We ran PBE+U on CsRbMn2F8 (P4/nmm) and found that its largest spin moment on one atom is 3.860 μB.
Measurements on SiC (P3m1) find a volume of 10.35 Å³/atom (diffraction). We ran SevenNet-l3i5+D3(BJ) (machine-learned potential) on 39R-SiC and found that its volume is 10 Å³/atom.
We ran DFT (r2SCAN) on GeSi7 (R3) and found that its density of states within about 0.2 eV of the Fermi level is 0.050 states/eV per atom.
We ran DFT (PBEsol) on SnGeSeTe (P4/mmm) and found that its volume is 27 Å³/atom.
When orthorhombic SrCuO2 is calculated with DFT (PBE), the volume is 15 Å³/atom.
When In2CO (P4/mmm) (+2% biaxial strain in the (001) plane) is calculated with DFT (PBE), the volume is 14 Å³/atom.
When Ge3Si3N8 (P-6) is calculated with DFT (r2SCAN), the lattice constant a is 7.824 Å, the lattice constant c is 2.991 Å, the density is 4.338 g/cm³ and the mean distance to the nearest neighbour is 1.762 Å.
We ran DFT (PBE) on InSc3O6 (Cm) (+2.4% biaxial strain in the (010) plane) and found that its mean electron effective mass is 0.59 m_e.
We ran DFT (PBE) on Zr2Cr3Ru (P63/mmc) and found that its largest spin moment on one atom is 0.000 μB.
We ran DFT (PBE) on ZrMoSi4 (P2) and found that its shortest distance from Zr to its first shell of neighbours is 2.645 Å and its longest distance from Zr to its first shell of neighbours is 3.333 Å.
When InGaNSb (P3m1) (on the lattice of InAlNSb) is calculated with PBE+D4, the theoretical band gap is 0.0 eV.
We ran PET-OMat-S+D3(BJ) (machine-learned potential) on AlB5N3Sb3 (C2) and found that its volume is 18 Å³/atom.
We ran DFT (PBEsol) on In4CN3 (Pm-3m) (keeping the Zr4CN3 lattice) and found that its Poisson's ratio (Hill average) is 0.284, its longitudinal speed of sound in a polycrystal is 6.494 km/s, its transverse speed of sound in a polycrystal is 3.567 km/s and its elastic Debye temperature is 516.6 K.
We ran PBE+D3(BJ) on Sb (Cmce) (2 GPa) and found that its density of states within about 0.4 eV of the Fermi level is 0.335 states/eV per atom.
When GaAlN2 (P3m1) (-1.5% uniaxial strain along [1-100], other dimensions held) is calculated with DFT (PBEsol) (remark: without LO-TO splitting), the highest zone-center phonon frequency is 711 cm-1.
We ran rev-vdW-DF2 on MnPS3 (C2/m) (-0.5% biaxial strain parallel to (001)) and found that its net magnetic moment is 0.0 μB/atom.
When K2BiAsSnS6 (P3) is calculated with DFT (r2SCAN), the theoretical smallest direct gap is 1.818 eV.
When MnPt4 (I4/mmm) is calculated with DFT-LDA, the net magnetic moment is 0.7 μB/atom.
When PdAuIn4Sb4 (C222) is calculated with DFT (PBEsol), the density of states within about 0.2 eV of the Fermi level is 0.455 states/eV per atom.
When Pd2Pt3 (R-3m) is calculated with MACE-MPA-0 (machine-learned potential), the shear modulus (Hill average) is 58.24 GPa, the Young's modulus (Hill average) is 160.1 GPa, the elastic constant C11 is 323.9 GPa, the elastic constant C12 is 175.8 GPa, the elastic constant C13 is 153.3 GPa and the elastic constant C33 is 308.4 GPa.
When Cs2NaInF6 (Fm-3m) is calculated with WC, the theoretical smallest direct gap is 5.573 eV.
As measured, unstrained Ca3SnO (Pm-3m) has a volume of 22.59 Å³/atom (diffraction). When antiperovskite Ca3SnO (Pm-3m) (+1.5% biaxial strain in the (001) plane) is calculated with DFT (r2SCAN), the volume is 23 Å³/atom.
When GeSi5 (C2/m) (+1% uniaxial strain along [010]) is calculated with GFN1-xTB (tight binding), the energy relative to the unstrained cell is 0.833 meV/atom and the uniaxial stress, positive in tension is 1.166 GPa.
Experiment gives Ag2Se (P212121) a band gap of 0.07 eV (approximate). We ran DFT (r2SCAN) on Ag2Se (Pn-3m) and found that its theoretical band gap is 1.7 eV.
When Co2PdPtCu4 (P4mm) (15 GPa) is calculated with EAM (force field), the volume is 11 Å³/atom.
When ScInN2 (Pmm2) (-1.5% biaxial strain parallel to (001)) is calculated with DFT (PBE) (remark: doubtful), the hole mass (harmonic mean over directions) is 0.485 m_e.
When In4GaBP6 (Cm) is calculated with DFT (r2SCAN), the mean electron effective mass is 0.18 m_e.
We ran RPBE on ZrMoN2 (P4/mmm) (remark: doubtful: it includes the strain energy of another functional's geometry) and found that its formation energy is -0.9 eV/atom.
When IrCoNi2Si4 (Pm) is calculated with DFT (PBEsol), the formation energy is -0.6 eV/atom.
We ran MACE-MPA-0+D3(BJ) (machine-learned potential) on Y2SiGeO7 (Cm) and found that its shear modulus (Hill average) is 49.53 GPa, its Young's modulus (Hill average) is 131.6 GPa, its Poisson's ratio (Hill average) is 0.329, its longitudinal speed of sound in a polycrystal is 6.725 km/s, its transverse speed of sound in a polycrystal is 3.396 km/s and its elastic Debye temperature is 473.4 K.
We ran PET-MAD-S 1.6 (machine-learned potential) on Ge3SSeTe (P3m1) (remark: doubtful: it relaxed to a cell whose proportions differ from the given one's by over 8%) and found that its bulk modulus is 32 GPa.
We ran DFT-LDA on GaSi2 (P-3m1) (keeping the GaAl2 lattice) and found that its density of states within about 0.2 eV of the Fermi level is 0.425 states/eV per atom.